Simulation summary

In₂SbBi in I4̄2d by PET-MAD-S 1.6 (machine-learned potential) -> lattice thermal conductivity at room temperature, averaged over x, y and z 7.315 W/mK, κph(300 K) perpendicular to the c axis 7.343 W/mK, lattice thermal conductivity κL along c at room temperature 7.257 W/mK, κl,avg (300 K, no isotope scattering) 7.324 W/mK
NbFeSb (niobium iron antimonide) in F4̄3m, -3% equibiaxial strain in (001) by PET-MAD-S 1.6 (machine-learned potential) -> lattice thermal conductivity at room temperature, averaged over x, y and z 31.42 W/mK, κph(300 K) perpendicular to the c axis 32.29 W/mK, lattice thermal conductivity κL along c at room temperature 29.66 W/mK, κl,avg (300 K, no isotope scattering) 31.75 W/mK [experimental value: unstrained NbFeSb (F-43m): thermal conductivity = 17 W/(m K) (polycrystal, 295 K), thermal conductivity = 14 W/(m K) (polycrystal, 295 K, laser flash), thermal conductivity = 17.3 W/(m K) (polycrystal, 99% dense, 295 K, less the electrons' part, laser flash)]
ordered AlP₀.₇₅As₀.₂₅ in P4̄m2, -1.6% uniaxial strain parallel to [100] by PET-OMat-S (machine-learned potential) -> lattice thermal conductivity at room temperature, averaged over x, y and z 43.12 W/mK, κph(300 K) perpendicular to the c axis 48.91 W/mK, lattice thermal conductivity κL along c at room temperature 31.53 W/mK, κl,avg (300 K, no isotope scattering) 43.12 W/mK
ZnCN2 in I-42d by PET-OMat-S (machine-learned potential) -> lattice thermal conductivity at room temperature, averaged over x, y and z 5.288 W/mK, κph(300 K) perpendicular to the c axis 5.300 W/mK, lattice thermal conductivity κL along c at room temperature 5.263 W/mK, κl,avg (300 K, no isotope scattering) 5.357 W/mK
ordered AlP₀.₂₅As₀.₅Sb₀.₂₅ in R3m, +2% uniaxial strain parallel to [0001] by PET-MAD-S 1.6 (machine-learned potential) -> lattice thermal conductivity at room temperature, averaged over x, y and z 30.82 W/mK, κph(300 K) perpendicular to the c axis 38.00 W/mK, κl,avg (300 K, no isotope scattering) 31.10 W/mK
A-type lanthana, [0001], [112̄0] shear strain component = +2.4% by PET-MAD-S 1.6+D3(BJ) (machine-learned potential) -> lattice thermal conductivity at room temperature, averaged over x, y and z 3.728 W/mK, κph(300 K) perpendicular to the c axis 3.956 W/mK, lattice thermal conductivity κL along c at room temperature 3.271 W/mK, κl,avg (300 K, no isotope scattering) 3.729 W/mK
InAl3As3P in P3m1 by PET-OMat-S (machine-learned potential) -> lattice thermal conductivity at room temperature, averaged over x, y and z 16.82 W/mK, κph(300 K) perpendicular to the c axis 20.89 W/mK, lattice thermal conductivity κL along c at room temperature 8.667 W/mK, κl,avg (300 K, no isotope scattering) 16.83 W/mK
B₃As₂Sb in P3m1 by PET-OMat-S (machine-learned potential) -> lattice thermal conductivity at room temperature, averaged over x, y and z 276.9 W/mK, κph(300 K) perpendicular to the c axis 334.1 W/mK, lattice thermal conductivity κL along c at room temperature 162.5 W/mK, κl,avg (300 K, no isotope scattering) 324.5 W/mK
8H-silicon carbide in P6₃mc by PET-MAD-S 1.6 (machine-learned potential) -> lattice thermal conductivity at room temperature, averaged over x, y and z 336.4 W/mK, κph(300 K) perpendicular to the c axis 374.8 W/mK, lattice thermal conductivity κL along c at room temperature 259.6 W/mK, κl,avg (300 K, no isotope scattering) 371.6 W/mK [experimental value: SiC (4H, P63mc): thermal conductivity = 345 W/(m K) (single crystal, along c, 300 K, semi-insulating); SiC (6H, P63mc): thermal conductivity = 490 W/(m K) (single crystal, in the basal plane, 300 K, high purity); SiC (α, P63mc): thermal conductivity = 490 W/(m K) (300 K)]
Zn2CdSe3 in Cmc21 by PBEsol -> lattice thermal conductivity at room temperature, averaged over x, y and z 6.595 W/mK, κl,avg (300 K, no isotope scattering) 6.727 W/mK
WSeS in P-6m2, 2 + 2 superlattice by PET-OMAD-S+D3(BJ) (machine-learned potential) -> lattice thermal conductivity at room temperature, averaged over x, y and z 68.97 W/mK, κph(300 K) perpendicular to the c axis 101.8 W/mK, lattice thermal conductivity κL along c at room temperature 3.347 W/mK, κl,avg (300 K, no isotope scattering) 80.81 W/mK
InGeSb in R3̄m by r²SCAN (remark: doubtful: two programs disagree under PBEsol; metallic, and in good metals electrons carry most of the heat; the lattice part leaves out scattering by electrons, so may be too high) -> lattice thermal conductivity at room temperature, averaged over x, y and z 8.348 W/mK, lattice thermal conductivity κL along c at room temperature 7.801 W/mK
lithium niobate-type magnesium metatitanate by r²SCAN -> lattice thermal conductivity at room temperature, averaged over x, y and z 13.18 W/mK, κph(300 K) perpendicular to the c axis 13.18 W/mK, lattice thermal conductivity κL along c at room temperature 13.18 W/mK, κl,avg (300 K, no isotope scattering) 13.34 W/mK [experimental value: MgTiO3 (R-3): thermal conductivity = 7.53 W/(m K) (commercial dielectric ceramic grade), thermal conductivity = 6.7 W/(m K) (ceramic, 298 K, 1.7% porosity)]
BaTe in Pm-3m by r²SCAN (remark: doubtful: two programs disagree under PBEsol) -> lattice thermal conductivity at room temperature, averaged over x, y and z 1.693 W/mK, κl,avg (300 K, no isotope scattering) 1.700 W/mK
Cd3SSe2 in Imm2 by PET-MAD-S 1.6+D3(BJ) (machine-learned potential) -> lattice thermal conductivity at room temperature, averaged over x, y and z 6.715 W/mK, κl,avg (300 K, no isotope scattering) 6.929 W/mK
SrMg₂AsP in P3m1, 1/1 superlattice by PET-MAD-S 1.6 (machine-learned potential) -> lattice thermal conductivity at room temperature, averaged over x, y and z 6.080 W/mK, κph(300 K) perpendicular to the c axis 6.741 W/mK, lattice thermal conductivity κL along c at room temperature 4.758 W/mK, κl,avg (300 K, no isotope scattering) 6.154 W/mK
ScInN2 in I41/amd, at 2.5 GPa by PET-MAD-S 1.6 (machine-learned potential) -> lattice thermal conductivity at room temperature, averaged over x, y and z 15.94 W/mK, κph(300 K) perpendicular to the c axis 16.26 W/mK, lattice thermal conductivity κL along c at room temperature 15.30 W/mK, κl,avg (300 K, no isotope scattering) 15.95 W/mK
ordered Cd₀.₅Hg₀.₅Te in P4̄m2, 2/2 superlattice by r²SCAN -> lattice thermal conductivity at room temperature, averaged over x, y and z 1.204 W/mK, κph(300 K) perpendicular to the c axis 1.288 W/mK, κl,avg (300 K, no isotope scattering) 1.208 W/mK
SnTiO₃ in P2₁/m by PBEsol (remark: doubtful: two programs disagree under PBEsol) -> lattice thermal conductivity at room temperature, averaged over x, y and z 3.103 W/mK, κl,avg (300 K, no isotope scattering) 3.119 W/mK
rock-salt strontia by r²SCAN -> lattice thermal conductivity at room temperature, averaged over x, y and z 14.14 W/mK, κl,avg (300 K, no isotope scattering) 14.19 W/mK [experimental value: thermal conductivity = 12 W/(m K) (300 K)]
Ga₂AlP₃ in I4̄m2, P = 4.5 GPa by PET-OMat-S+D3(BJ) (machine-learned potential) -> lattice thermal conductivity at room temperature, averaged over x, y and z 48.79 W/mK, κph(300 K) perpendicular to the c axis 52.66 W/mK, κl,avg (300 K, no isotope scattering) 50.18 W/mK
AlSb (aluminum antimonide), P = 2 GPa by PET-OMAD-S (machine-learned potential) -> lattice thermal conductivity at room temperature, averaged over x, y and z 43.46 W/mK, κl,avg (300 K, no isotope scattering) 44.41 W/mK [experimental value: AlSb (F-43m) at ambient pressure: thermal conductivity = 0.56 W/(cm K)]
MgZn3O4 in P-43m, at 8 GPa by r²SCAN -> lattice thermal conductivity at room temperature, averaged over x, y and z 29.82 W/mK, κl,avg (300 K, no isotope scattering) 32.99 W/mK
MgCN2 in P63/mmc by r²SCAN (remark: doubtful: two programs disagree under PBEsol) -> lattice thermal conductivity at room temperature, averaged over x, y and z 24.94 W/mK, κph(300 K) perpendicular to the c axis 24.68 W/mK, lattice thermal conductivity κL along c at room temperature 25.46 W/mK, κl,avg (300 K, no isotope scattering) 25.79 W/mK